* monoclinic TaBiBa₂O₆, ε_[001] = -1%, uniaxial: BEEF-vdW volume 16.2 Å^3/atom
* PdO₂ (space group P3̄m1): r2SCAN+D3(BJ) volume 11.3 Å^3/atom
* InNb₃ (space group P6₃/mmc): rSCAN volume 19.1 Å^3/atom; vs expt.: InNb3 (Pm-3n): volume 18.64 Å³/atom (diffraction)
* BaO (space group P6₃mc): rigid-ion Morse (force field) (remark: doubtful: it relaxed to a cell whose proportions differ from the given one's by over 8%) volume 24.5 Å^3/atom
* CdAlAsTe (space group R3m): mBEEF volume 28.2 Å^3/atom
* Pt₂Co₃Gd (space group P6/mmm): MACE-MPA-0 (machine-learned potential) volume 16.0 Å^3/atom
* NiCoLaP₂ (space group I4̄m2), +2% (001) biaxial strain: PET-OMat-S (machine-learned potential) volume 16.0 Å^3/atom
* RhPSe (space group P213), at 10 GPa: r2SCAN meta-GGA volume 15.6 Å^3/atom
* Ga₂Ti₆C (space group Fm3̄m): r2SCAN meta-GGA (remark: doubtful) volume 15.2 Å^3/atom
* NiAuAl2 (space group R3m): EAM (force field) (remark: doubtful: it relaxed to a cell whose proportions differ from the given one's by over 8%) volume 15.6 Å^3/atom
* InSbSe₃ (space group Cmc2₁): r2SCAN+D3(BJ) volume 26.7 Å^3/atom
* Ti3Mo5 (space group P-4m2): DFT (PBEsol) volume 15.3 Å^3/atom
* Au₂ZrHf (space group Pmmm): HISS volume 19.4 Å^3/atom
* RbScO2 (space group P63/mmc), at 6 GPa: DFT-LDA volume 13.3 Å^3/atom; vs expt.: RbScO2 (P63/mmc) at ambient pressure: volume 14.63 Å³/atom (diffraction)
* KCsTe (space group F4̄3m): DFT-LDA volume 48.1 Å^3/atom
* Ba6Sr2MgCa3 (space group Imm2), -0.75% uniaxial strain along [100]: r2SCAN meta-GGA volume 52.5 Å^3/atom